Calculated properties

CsCuSe [Cmcm], -2.4% uniaxial strain along [100]
functional: MACE-MPA-0+D3(BJ) (machine-learned potential)
lowest optical phonon at the zone centre (negative if imaginary): 25.28 cm⁻¹

scandium polonide [P63/mmc]
functional: HSE06
remark: without LO-TO splitting
highest zone-center phonon: 190 cm⁻¹

CsHI2 [I4/mcm]
functional: r2SCAN
electron effective mass: 0.67 electron masses

magnesium zinc telluride MgZn2Te3 [C2221]
functional: PBEsol
lowest optical phonon at the zone centre (negative if imaginary): 46.99 cm⁻¹
mean lattice thermal conductivity at 300 K: 10.01 W/(m K)
mean lattice thermal conductivity at 300 K with a single isotope of each element: 10.30 W/(m K)

GeSi2 [I41/amd], +2.4% biaxial strain in the (001) plane, other dimensions held
functional: TASK
computed band gap: 0.70 eV

HfS2Se2Sn [P-3m1], -0.5% biaxial strain in the (0001) plane
functional: rev-vdW-DF2
lowest optical phonon at the zone centre (negative if imaginary): 24.57 cm⁻¹

half-Heusler lithium zinc antimonide
functional: PBEsol
density: 5.145 g/cm³
mean distance to the nearest neighbour: 2.730 Å
lattice constant a: 6.304 Å
mean distance from the Sb site to its 8 nearest neighbours: 2.730 Å
experimental value: a = 6.23 Å (powder); LiZnSb (GaGeLi type, P63mc): density 5.222 g/cm³

potassium aluminate [Pna21]
functional: PBEsol
lowest optical phonon at the zone centre (negative if imaginary): 67.75 cm⁻¹

intermetallic TiCuAl2 [Fm-3m]
functional: HSE06
computed band gap: 0.00 eV

yttrium platinum phosphide YPtP2 [I-4m2]
functional: HSE06
remark: without LO-TO splitting
highest zone-center phonon: 453 cm⁻¹

magnesium indium telluride [I-42m]
functional: DSH
computed smallest direct gap: 1.774 eV

wurtzite InP [P63mc], -0.75% uniaxial strain along [1-100]
functional: PET-MAD-S 1.6 (machine-learned potential)
lowest optical phonon at the zone centre (negative if imaginary): 53.80 cm⁻¹
mean lattice thermal conductivity at 300 K: 64.83 W/(m K)
lattice thermal conductivity across the c axis at 300 K: 65.42 W/(m K)
lattice thermal conductivity along the c axis at 300 K: 63.66 W/(m K)
mean lattice thermal conductivity at 300 K with a single isotope of each element: 65.32 W/(m K)
experimental value: unstrained InP (cubic, F-43m): thermal conductivity 70 W/(m K), thermal conductivity 68 W/(m K) (300 K); unstrained InP (phase not stated): thermal conductivity 0.68 W/(cm K) (substrate, typical value)

strontium iron germanide SrFeGe [P4/nmm]
functional: SevenNet-0 (machine-learned potential)
remark: not the ground state
lowest optical phonon at the zone centre (negative if imaginary): 62.16 cm⁻¹

zincblende magnesium selenide
functional: mBJ
computed smallest direct gap: 4.021 eV
experimental value: band gap 4.05 eV (zinc blende, 300 K)

CN2Nb2Ti [P-3m1]
functional: PET-OMAD-S (machine-learned potential)
volume: 10.3 Å³ per atom

hexagonal GePd2 [P-62m]
functional: HSE06
remark: doubtful: it includes the strain energy of another functional's geometry
formation energy: -0.73 eV per atom

lanthanum cadmium silicide LaCdSi2 [P-3m1]
functional: PBEsol
volume: 22.4 Å³ per atom

GeKP [P63mc]
functional: PBEsol+D3
electron effective mass: 0.29 electron masses

L12 TiPt3 [Pm-3m], at 4 GPa
functional: HSE06
lowest optical phonon at the zone centre (negative if imaginary): 106.2 cm⁻¹

CN [Pnnm], +2.4% biaxial strain in the (010) plane, other dimensions held
functional: r2SCAN
energy relative to the unstrained cell: 22.89 meV/atom
mean in-plane stress, positive in tension: 23.52 GPa

potassium lithium zinc sulfide KLiZnS2 [I-4m2]
functional: r2SCAN+rVV10
computed smallest direct gap: 3.061 eV

SSe3TiW [P3m1]
functional: TM
remark: doubtful: it includes the strain energy of another functional's geometry
formation energy: -0.88 eV per atom

Ge5Pb4Si [Cm], on the lattice of Sn4SiGe5
functional: HSE06
computed band gap: 0.00 eV

intermetallic Mg4LaAg [P4/mmm]
functional: WC
remark: without LO-TO splitting
highest zone-center phonon: 261 cm⁻¹